First-principles data

Q: What does DFT-r2SCAN give for La3Pd3Au (No. 12)?
A: The cell volume per atom is 25 Å³ per atom.

Task: estimate the DFT-r2SCAN result for Ta6MnRu5 (Immm).
Answer: cell volume per atom 16 Å³ per atom

Task: estimate the DFT-r2SCAN result for LaMgPtGe2 (No. 119).
Answer: cell volume per atom 20 Å³ per atom

Experiment gives Ca3Ni7B2 (R-3m) a volume of 13.71 Å³/atom (diffraction).
Task: estimate the DFT-r2SCAN result for Ca3Ni7B2 (No. 166).
Answer: cell volume per atom 13 Å³ per atom